compound; symmetry; case; method; remark; result; observed
NbP2; C2/m; (010) surface, 4.9 Å film; PBEsol; -; calculated E_gap 0.00 eV; -
ordered SrCuSb₀.₅As₀.₅; Imma; -; r2SCAN; -; formation energy -0.76 eV atom⁻¹; -
HgZn₂Te₃; Cc; -; HSE06; -; "length of lattice vector a 7.684 Å; b 13.33 Å; c-axis length 7.683 Å; crystal density 6.388 g/cm3; mean nearest-neighbour distance 2.687 Å; angle between the a and c axes of the conventional cell 109.3 °"; -
Nb6Mo5Ru; Immm; (001) surface, 13.5 Å film; HSE06; doubtful: it includes the strain energy of another functional's geometry; surface formation energy 3.03 J/m2; -
RbMo₃Se₃; P6₃/m; (0001) slab, 8.9-Å-thick slab; HLE16; -; ionization potential 5.16 eV; -
zinc oxalate; P2₁/c; silver replacing zinc, 1 of 4 replaced; LDA; doubtful: it includes the strain energy of another functional's geometry; substitution energy E_sub 3.52 eV; -
BaAgF5; P-1; -; HISS; doubtful; calculated largest energy gap near the Fermi level 4.588 eV; -
Pd₂NiAu; P4/mmm; -; PBEsol; -; net spin moment 0.33 μB per atom; -
V₅Cr₄Ni; P4/mmm; -; vdW-DF3-opt2; -; D(E) averaged from about 0.2 eV below to about 0.2 eV above EF 1.052 states/eV per atom; -
FeSi2; Fm-3m; -; TM; -; atomic volume 12.6 A^3/atom; FeSi2 (P4/mmm): volume 12.47 Å³/atom (diffraction)
Mg₂Ni₃O₈; C2/m; nitrogen replacing oxygen (next to 1 Mg and 2 Ni), 1 of 16 replaced; SCAN+rVV10; -; "total spin magnetic moment of the cell 1 μ_B; largest on-site spin moment 0.721 μ_B"; -
Fe₅Al₂; R3̄m; -; HSE06; doubtful: it includes the strain energy of another functional's geometry; formation energy -0.11 eV atom⁻¹; -
AgCdGaTe₃; Cm; (0 1 0) slab, 6.7-Å-thick slab; rMS-RPBEl; doubtful: it includes the strain energy of another functional's geometry; surface formation energy 0.15 J/m2; -
Pu2Ir3Rh3B4; P6/mmm; Zr substituting for Pu (next to 6 B, 2 Pu and 12 Rh), 1 in 4; PBEsol+SOC; -; "D(E) averaged from about 0.4 eV below to about 0.4 eV above EF 0.861 states/eV per atom; total spin magnetic moment of the cell 13.69 μ_B; largest on-site spin moment 4.453 μ_B; maximum absolute m_orb over all atomic sites 3.199 μ_B"; -
In₅GaP₅Sb; Pmm2; -; HSE06; -; "calculated largest energy gap near the Fermi level 0.785 eV; calculated occupied-unoccupied gap 0.785 eV"; -
ordered InAs₀.₇₅Sb₀.₂₅; P4̄m2; neutral missing antimony atom, 32-atom supercell, referenced to the pure elements; HSE06; doubtful: it includes the strain energy of another functional's geometry; defect formation energy 2.70 eV; -